- BiSb<sub>3</sub>Te<sub>6</sub>, 2D slab: PW91 E<sub>vac</sub> − E<sub>CBM</sub> 4.30 eV
- Ga3AlN4 [Pm], Pm order with 42% unlike pairs: r2SCAN calculated E<sub>g</sub> 3.04 eV; vs lab value: Ga3AlN4 (alloy, P63mc): band gap 3.95 eV (film, 106 nm, 300 K, spectroscopic ellipsometry)
- TaNb<sub>6</sub>C<sub>7</sub> [R-3m], [11-20] axis strained uniaxially by +3%: PBE lattice parameter c 53.96 Å, density 8.525 g/cm^3, mean distance to the closest neighbouring atom 2.229 Å, minimum first-shell distance around Ta 2.222 Å, maximum distance from Ta to its first-shell neighbors 2.253 Å, average lateral strain -0.707 %
- FePt<sub>2</sub>Co [Pmmm]: PET-OMat-S (machine-learned potential) enthalpy of formation -0.17 eV/atom
- InGaTe<sub>2</sub> [I4/mcm]: PBEsol mean atomic volume 28.1 Å³/atom
- NbMoS<sub>2</sub>Se<sub>2</sub> [P-6m2], (0001) biaxial strain, ε = -1.5%: PBE+D3(BJ) calculated E<sub>g</sub> 0.00 eV
- InGa<sub>2</sub>Al<sub>3</sub>N<sub>6</sub> [Cm], +2.4% equibiaxial strain in (010), other strain components zero: PBE electron band mass 0.19 m_0
- W<sub>2</sub>S<sub>3</sub>Se, 2D slab: vdW-DF-cx calculated minimum direct energy gap 1.831 eV
- ZrNbH<sub>4</sub> [R-3m]: r2SCAN (remark: doubtful: it includes the strain energy of another functional's geometry) enthalpy of formation -0.43 eV/atom
- PdPtNi<sub>2</sub> [Cmmm], at the lattice parameters of FePtNi<sub>2</sub>: LAK average DOS within approximately ±0.2 eV of the Fermi level 0.698 states/eV per atom, ⟨v<sub>F</sub>⟩ 4.188 10⁵ m/s, spin polarization near the Fermi level -55.83 %, largest local magnetic moment (spin contribution) 0.949 μB
- LiPd<sub>7</sub> [Fm-3m]: PBEsol ν (Hill average) 0.350, polycrystalline longitudinal elastic wave velocity v<sub>l</sub> 4.825 km/s, polycrystalline transverse sound velocity 2.319 km/s, Debye temperature from elastic wave velocities 320.4 K
- SnSe2 [Fd-3m]: PET-OMat-S (machine-learned potential) mean atomic volume 27.8 Å³/atom; vs lab value: SnSe2 (P-3m1): volume 25.64 Å³/atom (diffraction)
- Sc4O4TeSe [Cmmm]: LAK calculated minimum direct energy gap 1.465 eV
- FeMnCdPb [P4mm], pressure: 4.5 GPa: LDA magnetization M 1.52 μB per atom
- TiS<sub>2</sub> (titanium disulfide) [P6<sub>3</sub>mc]: optB86b-vdW calculated E<sub>g</sub> 0.00 eV; vs lab value: TiS2 (1T, P-3m1): band gap 0.17 eV
- SiGe7 [Pmm2], +2% biaxial strain in the (100) plane: Tersoff (force field) mean atomic volume 23.0 Å³/atom
- AgCuCd [Imma]: MACE-MPA-0 (machine-learned potential) mean atomic volume 17.5 Å³/atom
- Cd<sub>4</sub>Hg<sub>2</sub>SeS<sub>5</sub> [P3m1]: PBE (remark: doubtful: it includes the strain energy of another functional's geometry) enthalpy of formation -0.45 eV/atom
- antiperovskite Cr<sub>3</sub>GaN: RPBE enthalpy of formation -0.20 eV/atom
- Hg<sub>6</sub>SSe<sub>5</sub> [P3m1]: r2SCAN K<sub>0</sub> 51 GPa
- CoSO<sub>4</sub> (cobalt sulfate) [Cmcm], pressure: 4.5 GPa: r2SCAN frequency of the lowest Γ-point optical mode (negative values denote imaginary frequencies) -67.11 cm-1
- InGaO<sub>3</sub> [Cm]: PBE unit-cell edge length a 12.53 Å, lattice parameter b 3.226 Å, lattice parameter c 6.445 Å, density 6.162 g/cm^3, mean distance to the closest neighbouring atom 1.977 Å, conventional unit cell angle β 105.8 deg
- γ′-Fe<sub>4</sub>C, +3% [111] uniaxial strain, lateral dimensions fixed: RPBE average DOS within approximately ±0.2 eV of the Fermi level 1.168 states/eV per atom, spin polarization near the Fermi level -52.64 %, largest local magnetic moment (spin contribution) 3.060 μB
- HfO2, sheet: LDA valence band maximum below the vacuum level 8.24 eV